Simulation summary

crystal; symmetry; system; measured; method; remark; result
InAlO3; R3c; +1.5% biaxial strain in the (0001) plane; -; DFT-PBE; doubtful; directionally averaged hole effective mass (harmonic mean) 3.613 m_e
Hf2Sn2S7Se; Cm; +2% biaxial strain in the (001) plane; -; DFT-PBEsol; -; mean atomic volume 23.8 A^3/atom
GaBNAs; P-6m2; -; -; MACE-MPA-0 (machine-learned potential); doubtful: it includes the strain energy of another functional's geometry; ΔH_f 0.13 eV per atom
MgCd2Te3; P3m1, No. 156; at the lattice parameters of MgZn2Te3; -; DFT-PBEsol; -; average electron effective mass 0.11 m_e
CoAg; P-6m2, No. 187; ↑↓↑↓ spin stacking of (10-10) planes; -; revPBE; -; mean atomic volume 15.0 A^3/atom
Ba2FeNbO6 (barium iron niobate); P4/mmm, No. 123; biaxial ε_∥ = +1.6%, (001) plane; -; DFT-PBEsol; -; "near-Fermi-level density of states (DOS, window half-width ≈ 0.2 eV) 0.270 states/eV per atom; spin polarization near E_F -38.64 %; maximum site-projected spin moment 3.428 Bohr magnetons; strain energy per atom 5.857 meV atom⁻¹; average in-plane stress (tensile positive) 4.556 GPa"
ordered Si0.5Ge0.5O2; P2_1/c, No. 14; biaxial ε_∥ = +2.25%, (001) plane; -; DFT-r2SCAN; -; mean atomic volume 8.8 A^3/atom
Ge2InGaTe5; R3m, No. 160; -; -; rev-vdW-DF2; -; "ρ_calc 6.286 g cm⁻³; avg. NN distance r_NN 2.864 Å; lattice parameter a 4.161 Å; c 51.14 Å; average distance from the In site to its 6 nearest neighbors 2.989 Å"
InGaNAs; P3m1, No. 156; -; -; DFT-r2SCAN; -; near-Fermi-level density of states (DOS, window half-width ≈ 0.2 eV) 0.221 states/eV per atom
YSc2N3; P-3m1, No. 164; -1.6% [1-100] uniaxial strain; -; DFT-PBE; -; theoretical band gap E_g 0.00 eV
ZnGeN2 (zinc germanium nitride); P-6m2, No. 187; -; ZnGeN2 (Pna21): highest zone-centre phonon = 785.9 cm⁻¹ (single crystal, polarized micro-Raman); PBE+D3(BJ); without LO-TO splitting; highest optical phonon frequency at Γ 659 cm^-1
MoSSe; P-6m2, No. 187; -; MoSSe (P3m1): band gap = 1.96 eV (film, 1 layer, 13 K, scanning tunnelling spectroscopy); GW (G0W0@PBE); -; theoretical band gap E_g 1.04 eV
Ag2NiSn; Pm, No. 6; -; -; SevenNet-0 (machine-learned potential); -; ΔH_f 0.02 eV per atom
InSb3Te6; -; atomically thin sheet; -; BLYP; doubtful; VBM depth below vacuum 4.68 eV
Zr3NbN4; Imma, No. 74; -; -; DFT-PBE; -; "near-Fermi-level density of states (DOS, window half-width ≈ 0.4 eV) 0.405 states/eV per atom; energy per atom referenced to the P4/mmm atomic arrangement 0.456 meV atom⁻¹"
Cs2Pb2Cl3Br3; Pmmm; -; CsPbBr1.5Cl1.5 (alloy, Pnma): band gap = 2.72 eV; HSE03; -; theoretical band gap E_g 2.07 eV